* Ga₄TeS₃ in P3m1, under biaxial strain of -2.25% in the (0001) plane: PET-MAD-S 1.6+D3(BJ) (machine-learned potential) lowest Γ-point phonon frequency excluding acoustic modes (imaginary reported as negative) 21.66 cm⁻¹
* LaAg₂Al₂ in I4/mmm, under biaxial strain of +1.5% in the (110) plane: SCAN+rVV10 average DOS within approximately ±0.2 eV of the Fermi level 0.597 states/eV per atom, strain energy 3.299 meV/atom, average in-plane stress (σxx + σyy)/2 (tensile > 0) 1.661 GPa
* Sr2TiAlO6 in Fm-3m: DFT-PBEsol resistivity ρ at 300 K 29.6 micro-ohm cm
* AcCuF₆ in C2/m, pressurized to 7.5 GPa: DFT-r2SCAN highest Γ-point phonon frequency of the simulation cell 621.6 cm⁻¹, largest local magnetic moment (spin contribution) 1.235 Bohr magnetons
* CsRbAu₂Te₂Se₄ in C2: DFT-HSE06 theoretical electronic band gap 1.76 eV
* Hf2TaInC in P4/mmm: DFT-PBEsol lowest Γ-point phonon frequency excluding acoustic modes (imaginary reported as negative) 87.55 cm⁻¹
* La2Rh3Al in R-3m: DFT-r2SCAN heat of formation -0.89 eV per atom
* HfV₂S₂Se₄ in P3m1: SCAN+rVV10 magnetic moment 0.23 μB per atom
* InAl₃N₃As in Pm, pressurized to 16 GPa: DFT-PBEsol (remark: without LO-TO splitting) top zone-centre optical mode 783 cm⁻¹
* AlGa3N3As in Cm: MS-B86bl average DOS within approximately ±0.2 eV of the Fermi level 0.072 states/eV per atom
* silver aluminate in I-42d: DFT-HSE06 theoretical electronic band gap 2.33 eV [experiment: AgAlO2 (orthorhombic β, Pna21): band gap 2.95 eV]
* TiSn₃S₆Te₂ in P3m1, -4.5% strain along the [11-20] axis, no transverse cell relaxation: r2SCAN+D3(BJ) average DOS within approximately ±0.4 eV of the Fermi level 0.275 states/eV per atom, strain energy 18.88 meV/atom, tension-positive uniaxial stress -5.815 GPa
* RbTcF6 in Fm-3m: SevenNet-0 (machine-learned potential) cell volume per atom 26.7 Å³/atom
* Mg₂ZnCo₂O₅ in Imm2: HISS magnetic moment 0.60 μB per atom
* Y6C3Se2S in C2/m: DFT-r2SCAN ρ 5.300 g/cm³, mean distance to the closest neighbouring atom 2.620 Å, lattice parameter along the a axis 6.504 Å, b 11.26 Å, unit cell dimension c 6.847 Å, β (conventional cell) 108.4 degrees
* Ca₂Cu₂In in Immm: DFT-PBEsol average DOS within approximately ±0.2 eV of the Fermi level 0.454 states/eV per atom, Drude plasma energy ħω_p averaged over directions 4.372 eV, ⟨ρλ⟩ (orientational average) 16.98 10⁻¹⁶ Ω m²
* Sr₆Te₂S₃Se in C2: DFT-PBEsol heat of formation -1.99 eV per atom
* Hf₈CoRhZn₂ in I4/mmm: MACE-MPA-0 (machine-learned potential) cell volume per atom 19.0 Å³/atom
* IrGaO₄ in I4₁md: DFT-r2SCAN ρ 8.783 g/cm³, mean distance to the closest neighbouring atom 1.926 Å, lattice parameter along the a axis 6.334 Å, unit cell dimension c 6.143 Å, average distance from the Ga site to its 6 nearest neighbors 1.965 Å
* Sn2GeSi in R3m: TPSS (remark: doubtful: it includes the strain energy of another functional's geometry) heat of formation 0.10 eV per atom
* Hf2VC in P63/mmc: PET-OMat-S (machine-learned potential) (remark: without LO-TO splitting) top zone-centre optical mode 594 cm⁻¹
* LaIr₂P₂ in I4/mmm, pressurized to 6 GPa: WC average DOS within approximately ±0.2 eV of the Fermi level 0.523 states/eV per atom
* lithium niobite in P6₃/mmc, under biaxial strain of -2% in the (10-10) plane: DFT-r2SCAN lowest Γ-point phonon frequency excluding acoustic modes (imaginary reported as negative) 78.95 cm⁻¹, mean clamped-ion dielectric constant 8.334, static refractive index n(0) averaged over directions 2.887
* MnCr2S4 in P-1: DFT-r2SCAN (remark: doubtful) magnetic moment 0.00 μB per atom [experiment: MnCr2S4 (Fd-3m): saturation moment per atom 0.1857 μB (powder, 4.2 K, magnetisation)]